1. Zr2HfCo6Si6 in C2/m: PBE minimum distance from Si to its nearest neighbors 2.235 Å, longest Si bond length in the first coordination shell 2.354 Å
2. NbLi5O5 in C2/m: PBEsol calculated energy band gap 3.14 eV
3. lead sesquioxide (Pb2O3) in Cmcm, under uniaxial strain of +2% in the [100] direction: PBE+D3 volume 16.1 Å^3/atom [lab value: unstrained Pb2O3 (P21/c): volume = 15.28 Å³/atom (diffraction)]
4. Cd3SeTe2 in P3m1, under uniaxial strain of -2.4% in the [0001] direction: PET-MAD-S 1.6 (machine-learned potential) (remark: without LO-TO splitting) highest optical phonon frequency at Γ 179 cm⁻¹